Rb2EuP2O7 (space group C2/c); r²SCAN; computed band gap: 0.43 eV
TbInSnCl6 (space group P312); HSE (remark: 4f levels left out); computed band gap: 4.03 eV
Gd3B2N4 (space group Immm); HSE; computed band gap: 0.00 eV
LaPdSb (space group F-43m); HSE; computed band gap: 0.60 eV
Li2ZrAs2 (space group P-3m1); r²SCAN; computed band gap: 0.00 eV
Sc2Se3 (scandium(III) selenide) (space group Fddd, No. 70); GW (G0W0@r²SCAN); computed band gap: 2.03 eV [expt.: band gap = 2.13 eV]
Ca2Pd4Sn3Sb (space group P-4m2, No. 115); r²SCAN; computed band gap: 0.00 eV
BaCoIrGe2 (space group I-4m2); HSE; computed band gap: 0.00 eV
SnS (tin monosulfide) (space group Fddd, No. 70); HSE; computed band gap: 0.49 eV [expt.: SnS (orthorhombic (GeS-type, Pnma)): band gap = 1.16 eV (single crystal, 20 K, x-polarised optical absorption)]
LaScSi (space group P4/nmm); r²SCAN; computed band gap: 0.00 eV
Cs2GeOS2 (space group C2/m, No. 12); r²SCAN+rVV10; computed band gap: 3.37 eV
C10H16Cl5Cu3N4Se2 (space group C2/c, No. 15); HSE; computed band gap: 1.68 eV
Cs2CuH5 (space group I4mm, No. 107); HSE; computed band gap: 2.33 eV
Nd4Si2O7Se3 (space group I4_1/amd, No. 141); HSE (remark: 4f levels left out); computed band gap: 3.26 eV
GeTe2 (germanium ditelluride) (space group I-42d, No. 122); HSE; computed band gap: 0.79 eV [expt.: GeTe2 (phase not stated): optical gap = 0.82 eV (film, annealed at 100 °C, partly crystallised, Tauc plot)]
C6H4Cl2O2 (space group P2_1/c, No. 14); HSE; computed band gap: 4.79 eV
Mn2RhN (space group R3m, No. 160); r²SCAN; computed band gap: 0.00 eV
C16H17N5O2 (space group Cc, No. 9); HSE; computed band gap: 3.68 eV
Ca2Bi2Se5 (space group P-3m1, No. 164); GW (G0W0@r²SCAN); computed band gap: 1.62 eV
BaSrZn2O2Se2 (space group P3m1); GW (G0W0@r²SCAN); computed band gap: 3.63 eV
Pd6Ag5Sn (space group P2/m); r²SCAN; computed band gap: 0.00 eV
La6CSe3S2 (space group C2/m, No. 12); HSE; computed band gap: 0.00 eV
Na3Tb2ScTe6 (space group C2/m); HSE (remark: 4f levels left out); computed band gap: 1.63 eV
triple perovskite barium cobalt tantalate; HSE; computed band gap: 3.70 eV